DFT results

DFT-r2SCAN predicts that the (010) surface of In2GaAlP4 (Cm) (10.0 Å film) has a conduction band minimum below the vacuum level of 4.20 eV.
DFT-PBE gives a 2D slab of aluminum nitride a conduction band minimum below the vacuum level of 2.41 eV.
DFT-r2SCAN predicts that a neutral Ti vacancy in TiPtSi (Pnma) (24-atom cell, from the pure elements) has a formation energy E_f of 3.10 eV.
DFT-PBE predicts that RuNi (C2/m, monoclinic) has a density of electronic states g(E) within roughly 0.2 eV on either side of the Fermi level of 1.132 states/eV per atom and an average electron speed at the Fermi level of 3.366 10⁵ m/s.
HSEsol gives a 2D slab of Si5C3 a conduction band minimum below the vacuum level of 3.18 eV.
DFT-PBE gives Cr substituting for Fe in Fe2Ni (I4/mmm) (under -2% of biaxial strain in the (001) plane, 1 in 18) (remark: doubtful) a lattice parameter a of 2.439 Å, a c-axis lattice parameter of 11.28 Å, a mean dopant–neighbour distance over the 12 closest atoms of 2.519 Å and a change in cell volume per atom of -0.115 %.
HSEsol gives a (100)-oriented ordered GaAs0.4Sb0.6 surface (Imm2, orthorhombic) (4.2 Å film) a calculated direct band gap of 1.899 eV.
DFT-PBEsol gives a (110)-oriented zinc-blende indium bismuthide surface (9.5 Å film) a mean NN distance of 2.899 Å, a distance between the top and bottom atomic planes of the slab of 7.814 Å and a smallest interatomic separation of 2.892 Å.
DFT-PBE gives PtPdGeSi (Pmc21) (remark: without LO-TO splitting) a highest Γ-point phonon frequency of 358 cm-1.
DFT-PBEsol gives the (11-20) surface of CaIn2P2 (P63/mmc) (8.0 Å film) an IP of 3.95 eV.
HSE06@PBE gives a (110)-oriented sodium telluride surface (Fm-3m, cubic) (10.2 Å film) a calculated bandgap of 2.86 eV.
DFT-PBE gives a (110)-oriented NaAgO surface (F-43m, cubic) (6.0 Å film) an IP of 3.97 eV.
HSEsol predicts that a neutral Ti-on-Zr antisite in ordered Hf0.25Ti0.25Zr0.5O2 (I-42m, tetragonal) (48-atom cell) has a calculated largest eigenvalue gap in the neighborhood of the Fermi level of 4.699 eV and a calculated occupied-unoccupied gap of 4.699 eV.
HSE06@PBE gives cesium hexafluorosilicate (Fm-3m, cubic) a calculated bandgap of 9.41 eV.
DFT (LDA) predicts that the (110) surface of zinc-blende GaAs (F-43m) (16.0 Å film) has a conduction band minimum below the vacuum level of 4.33 eV. In the lab, it shows an electron affinity of 4.14 eV ((110) face, photoemission).
r2SCAN+D3(BJ) gives a neutral P-on-Ga antisite in hexagonal gallium phosphide (under -1.5% of biaxial strain in the (0001) plane, 36-atom cell, P-rich) (remark: doubtful: it includes the strain energy of another functional's geometry) a formation energy E_f of 2.02 eV.